monoclinic ordered Ge0.2Si0.8 (C2/m, no. 12), (100) surface plane, H-passivated thin film, t = 11.3 Å / HSE06@PBE / ionization energy 5.14 eV
tetragonal potassium tantalate (P4/mmm, no. 123), neutral K vacancy, 30-atom simulation cell, -1% equibiaxial strain parallel to (001) / HSE03 (remark: doubtful: the moment doesn't fit the electron count, so bands are partly filled on this k-mesh) / calculated widest gap near the Fermi level 3.001 eV / calculated gap between filled and empty levels 0.000 eV / net spin moment of the cell 0.514 μB / largest spin moment on one atom 0.047 μB; vs experiment: undoped KTaO3 (Pm-3m): band gap = 3.5 eV (powder, diffuse reflectance)
alpha-quartz-type gallium arsenate (P3121, no. 152) / SevenNet-0+D3(BJ) (machine-learned potential) / formation energy -1.54 eV/atom; vs experiment: formation enthalpy = -240.6 kcal/mol, or -1.739 eV/atom (298 K)
monoclinic TaAsP (C2/m, no. 12) / DFT-PBEsol / elastic Debye temperature 440.8 K
hexagonal manganese bismuth (P63/mmc, no. 194) / WC / net magnetic moment 1.75 μB/atom; vs experiment: saturation moment per atom = 1.98 μB (low-temperature phase)
hexagonal hafnium nitride (P63/mmc, no. 194) / vdW-DF-C09 (remark: doubtful: it includes the strain energy of another functional's geometry) / formation energy -2.17 eV/atom; vs experiment: HfN (NaCl type, Fm-3m): formation enthalpy = -369.4 kJ/mol
orthorhombic nickel diantimonide (Pnnm, no. 58), (010) surface plane, thickness t = 15.9 Å / MACE-MPA-0 (machine-learned potential) / surface energy 0.60 J/m2
Li12WMoN8 (P-4m2), neutral Li vacancy (site 1 of 4), 44-atom cell / DFT-PBEsol / net spin moment of the cell 0.924 μB / largest spin moment on one atom 0.100 μB